Simulation summary

Compound & Space group & Case & Method & Remark & Result & experiment \\
\hline
Si4C3Ge & Amm2 & As_Ge, 1 in 4 & MACE-MPA-0 (machine-learned potential) & - & substitution energy -0.82 eV & - \\
Ag (silver) & - & (111) slab, 7.2 Å film & DFT-PBEsol & doubtful & density of states within about 0.2 eV of the Fermi level 0.313 states/eV per atom & - \\
MgZn2O3 & P21 & - & B3LYP & - & calculated widest gap near the Fermi level 3.553 eV; calculated gap between filled and empty levels 3.553 eV & MgZn2O3 (alloy, P63mc): band gap 3.99 eV (film, optical transmission) \\
Ti4NbN5 & Immm & - & DFT-PBEsol & - & density of states within about 0.4 eV of the Fermi level 0.442 states/eV per atom & - \\
YNb2V4Sn6 & C222 & - & DFT-PBEsol & - & density of states within about 0.4 eV of the Fermi level 0.622 states/eV per atom & - \\
In3AlGa2S3Se3 & Cm & sheet, 3 layers & PBE+D3(BJ) & - & mean distance to the nearest neighbour 2.490 Å; height between the outermost atoms 21.11 Å; mean spacing of the layers 8.038 Å & - \\
In5GaSe6 & Cm & - & PET-OMAD-S+D3(BJ) (machine-learned potential) & - & volume 26.6 Å³ per atom & - \\
TaMoS2Se2 & R3m & Sb_Se (next to 3 Mo), 1 in 8 & PBE+D3(BJ) & doubtful & density of states within about 0.4 eV of the Fermi level 0.466 states/eV per atom & - \\
Sn4Te3S & Pm-3m & - & DFT (r2SCAN) & doubtful: the cell and its end members may not have kept one structure & energy of mixing from SnTe and SnS in the Fm-3m structure 59.77 meV/atom & - \\
fcc magnesium & - & - & LAK & - & density of states within about 0.4 eV of the Fermi level 0.419 states/eV per atom & - \\
Fe2PtPd & Pmmm & - & PET-OMat-S (machine-learned potential) & - & volume 13.9 Å³ per atom & - \\
Cu6Br2FI3 & P31m & - & SevenNet-0 (machine-learned potential) & - & volume 23.8 Å³ per atom & - \\